PET-OMat-S (machine-learned potential) predicts that AgAs3Ca2Ni4 (space group P-4m2, no. 115) has a shear modulus (Hill average) of 33.35 GPa, a Young's modulus (Hill average) of 89.82 GPa, an elastic constant C11 of 149.4 GPa, an elastic constant C12 of 51.94 GPa, an elastic constant C13 of 82.39 GPa and an elastic constant C33 of 154.7 GPa.
DFT (PBEsol) gives Ti6Ga2C (space group P4/mmm) a formation energy of -0.52 eV per atom.
r²SCAN+rVV10 predicts that H4I2O2Pd (space group Pmna, no. 53) (at 2.5 GPa) has an onset of strong absorption (10 per μm) of 0.994 eV, a reflectance at 589 nm of 24.45 %, a refractive index at 589 nm of 2.720, an extinction coefficient at 589 nm of 0.750, a refractive index at 193 nm of 2.298 and an extinction coefficient at 193 nm of 0.757.
DFT (r2SCAN) predicts that Ga3AlO6 (space group Cmc21) has a mean electron effective mass of 0.29 electron masses.
Stillinger-Weber (force field) gives HgZn6Te7 (space group I-4m2) a volume of 29.1 Å³ per atom.
hybrid DFT (HSE06) gives In2Al5As4P3 (space group R3m) (at 0.5 GPa) a calculated band gap of 1.45 eV.
Measurements on CuO2 (Fmmm) find a volume of 18.93 Å³/atom (diffraction). r²SCAN+D3(BJ) gives CuO2 (copper peroxide) (space group R-3m, no. 166) a volume of 9.7 Å³ per atom.
PET-OMat-S (machine-learned potential) gives Co4MoNb5 (space group P4/mmm, no. 123) (-1.5% biaxial strain in the (001) plane, other dimensions held) (remark: doubtful: it relaxed to a cell whose proportions differ from the given one's by over 8%) an energy relative to the unstrained cell of 8.836 meV/atom and a mean in-plane stress, positive in tension of -6.403 GPa.
PET-OMat-S (machine-learned potential) predicts that HfPt2Ni (space group I4/mmm) has a shear modulus (Hill average) of 86.38 GPa, a Young's modulus (Hill average) of 227.9 GPa, an elastic constant C11 of 274.6 GPa, an elastic constant C12 of 170.2 GPa, an elastic constant C13 of 173.6 GPa and an elastic constant C33 of 310.4 GPa.
r²SCAN+D3(BJ) predicts that TiH4 (space group C2/c) (at 2 GPa) has a density of states within about 0.2 eV of the Fermi level of 0.071 states/eV per atom.
DFT (r2SCAN) predicts that Sr2AuO2I (space group R-3m) has a lowest optical phonon at the zone centre (negative if imaginary) of 51.53 cm⁻¹.
rSCAN predicts that NaBaCoH6 (space group F-43m) has a calculated smallest direct gap of 2.239 eV.
DFT (LDA) predicts that Cs4IrS4 (space group C2/m, no. 12) (+3% uniaxial strain along [100]) (remark: not the ground state; doubtful: the run may have ended in a false, metastable or unconverged electronic or spin state) has a net magnetic moment of 0.00 μB per atom.
DFT (PBEsol) gives HfMo3N4 (space group C2/m, no. 12) (-2% uniaxial strain along [001]) a volume of 10.1 Å³ per atom.
PBEsol+DMFT predicts that B2Rh3Y (space group P6/mmm, no. 191) has a largest lasting moment of a d shell in the paramagnet of 0.058 μB, a largest instantaneous moment of a d shell of 1.246 μB and a mass enhancement of the quasiparticles of 1.062.
MACE-MPA-0 (machine-learned potential) gives MnRu2Ti (space group P4/mmm, no. 123) an elastic constant C44 of 115.2 GPa, a Poisson's ratio (Hill average) of 0.289, a longitudinal speed of sound in a polycrystal of 6.574 km/s, a transverse speed of sound in a polycrystal of 3.579 km/s and an elastic Debye temperature of 492.7 K.